Computed values

Q: What does GGA-PBEsol give for the (010) surface of In4O3Te3 [Cm] (4.2 Å film)?
A: The average nearest-neighbor distance ⟨d<sub>NN</sub>⟩ is 2.305 Å, the film thickness measured between the outermost atomic centers is 3.776 Å and the minimum nearest-neighbour distance is 2.062 Å.

Q: What does r²SCAN give for the neutral point defect V<sub>Si</sub> (next to 2 Cd, 5 Os and 5 Si) in Cd<sub>3</sub>Os<sub>4</sub>Si<sub>3</sub> [#12] (30 atoms per supercell)?
A: The DOS within ~0.4 eV of E<sub>F</sub> is 0.622 states/eV per atom.

Q: What does WC give for a (100)-oriented ZrCo<sub>2</sub>Si<sub>2</sub> surface [#139] (film thickness 3.7 Å)?
A: The DOS within ~0.2 eV of E<sub>F</sub> is 0.909 states/eV per atom.

Measurements on AgSbO3 (Fd-3m) find a volume of 13.44 Å³/atom (298 K, diffraction).
Q: What does GGA-PBE give for AgSbO<sub>3</sub> [#167] (remark: doubtful)?
A: The atomic volume is 12.5 Å3/atom.

Task: estimate the SevenNet-0 (machine-learned potential) result for a neutral C vacancy (site 2 of 3) in Ta3Nb2C5 [C2/m] (30-atom cell, from the pure elements).
Answer: E<sub>form</sub> 0.56 eV

Task: estimate the HSE06@PBE result for a (100)-oriented AlAgLi<sub>2</sub>N<sub>2</sub> surface [#31] (film thickness 8.0 Å) (remark: doubtful: the cells may differ in a second way, such as a distortion that only some of them made, so their differences needn't come from the stated change).
Answer: theoretical minimum vertical band gap 2.140 eV

Q: What does MACE-MPA-0 (machine-learned potential) give for the point defect In<sub>Si</sub> (site 2 of 2) in LaSi<sub>2</sub>TaO<sub>8</sub> [#119] (1/6 substitution)?
A: The energy of substitution is 4.11 eV.

Task: estimate the GGA-PBEsol result for a (10-10)-oriented AgScGe surface [#189] (film thickness 15.7 Å).
Answer: specific surface energy 1.62 J/m2

Q: What does GGA-PBE give for the neutral point defect As<sub>Sb</sub> in Ga<sub>3</sub>As<sub>2</sub>Sb [#8] (30 atoms per supercell)?
A: The theoretical HOMO-LUMO gap is 0.000 eV.

Task: estimate the r²SCAN result for the point defect P<sub>S</sub> (next to 3 Cd and 1 Hg) in HgCdS<sub>2</sub> [#160] (1/14 substitution) (remark: doubtful).
Answer: total spin magnetic moment of the cell 0.249 μB and highest spin magnetic moment among all atomic sites 0.044 μB

Task: estimate the HSE result for the (100) surface of GaAl4Sb5 [Imm2] (8.7 Å film).
Answer: conduction band minimum below the vacuum level 3.88 eV

Measurements on Al0.5In0.5P (alloy, F-43m) find a smallest direct gap of 2.69 eV (film, 5 K).
Q: What does HSE06@PBE give for AlInP<sub>2</sub> [#115]?
A: The theoretical minimum vertical band gap is 2.136 eV.

Q: What does GGA-PBE give for a (001)-oriented rock salt ScN surface (film thickness 9.0 Å)?
A: The specific surface energy is 1.18 J/m2.

Task: estimate the GGA-PBE result for Sb substituting for Mg in MgO [Pm-3n] (1 in 12).
Answer: length of lattice vector a 5.701 Å, ⟨d⟩ from the doped site to its 4 NNs 2.280 Å and per-atom volume change ΔV/V<sub>0</sub> 3.976 %

Q: What does PET-OMAD-S (machine-learned potential) give for the (100) surface of ε-Ag3Sn [Pmmn] (9.8 Å film)?
A: The specific surface energy is 0.77 J/m2.

Experiment gives Ga3AlN4 (alloy, P63mc) a band gap of 3.95 eV (film, 106 nm, 300 K, spectroscopic ellipsometry).
Task: estimate the LDA result for the point defect B<sub>Al</sub> in Ga<sub>3</sub>AlN<sub>4</sub> [#215] (1/4 substitution).
Answer: theoretical largest spacing between adjacent energy levels near the Fermi level 2.505 eV and theoretical HOMO-LUMO gap 2.505 eV

Task: estimate the r²SCAN result for MgZnSi2P3N [P1].
Answer: theoretical band gap 1.77 eV

Q: What does GGA-PBE give for D022 Al<sub>3</sub>Ti?
A: The DOS within ~0.4 eV of E<sub>F</sub> is 0.440 states/eV per atom.

Task: estimate the SevenNet-0 (machine-learned potential) result for a (11-20)-oriented SrRbCO<sub>3</sub>F surface [#187] (film thickness 5.3 Å).
Answer: specific surface energy 0.41 J/m2

Q: What does PET-OMat-S+D3(BJ) (machine-learned potential) give for Si2GeN4 [P21/m]?
A: The incompressibility is 216 GPa.

Q: What does GGA-PBEsol give for a (010)-oriented PdCoAs surface [#62] (film thickness 5.5 Å)?
A: The DOS within ~0.2 eV of E<sub>F</sub> is 0.777 states/eV per atom.

Q: What does GGA-PBEsol give for a (010)-oriented Ta<sub>3</sub>Hf<sub>2</sub>C<sub>5</sub> surface [#71] (film thickness 9.0 Å)?
A: The DOS within ~0.2 eV of E<sub>F</sub> is 0.215 states/eV per atom.

Task: estimate the GGA-PBEsol result for the point defect Si<sub>Al</sub> in Al<sub>2</sub>YLaO<sub>6</sub> [#155] (1/8 substitution).
Answer: energy of substitution 3.36 eV

Q: What does GGA-PBEsol give for a (11-20)-oriented WC-type TaN surface (film thickness 5.9 Å)?
A: The average nearest-neighbor distance ⟨d<sub>NN</sub>⟩ is 2.101 Å, the film thickness measured between the outermost atomic centers is 4.178 Å and the minimum nearest-neighbour distance is 2.044 Å.

Q: What does GGA-PBE give for CuOsZr<sub>2</sub> [#123]?
A: The elastic constant C<sub>13</sub> is 117.4 GPa, the elastic constant C<sub>33</sub> is 195.3 GPa, the elastic constant C<sub>44</sub> is 60.93 GPa, the Poisson's ratio (Hill) is 0.332, the speed of sound (longitudinal, polycrystalline) is 4.750 km s⁻¹ and the transverse elastic wave velocity in the polycrystal is 2.383 km s⁻¹.

Q: What does GGA-PBE give for AlGaN<sub>2</sub> [#26]?
A: The theoretical minimum vertical band gap is 3.103 eV.

Task: estimate the GGA-PBEsol result for Mo substituting for Hf in HfZrTi2N4 [I4/mmm] (1 in 4).
Answer: DOS within ~0.4 eV of E<sub>F</sub> 0.402 states/eV per atom

Q: What does HSE03 give for VWS3Se [P3m1]?
A: The highest spin magnetic moment among all atomic sites is 0.998 μB.

Task: estimate the SevenNet-l3i5 (machine-learned potential) result for the neutral point defect V<sub>Al</sub> in AlKF<sub>4</sub> [#127] (24-site supercell, all Δμ = 0 relative to the elemental phases).
Answer: E<sub>form</sub> 15.95 eV

Q: What does PET-OMat-S (machine-learned potential) give for RuNi<sub>3</sub>Si<sub>8</sub> [#221]?
A: The atomic volume is 13.8 Å3/atom.

Task: estimate the revPBE result for In$_{2}$GaAlSb$_{4}$ [R3m] (remark: doubtful: it includes the strain energy of another functional's geometry).
Answer: formation energy per atom -0.15 eV per atom

Task: estimate the LDA result for a (10-10)-oriented CdCsBr<sub>3</sub> surface [#194] (film thickness 13.2 Å).
Answer: conduction band minimum below the vacuum level 3.11 eV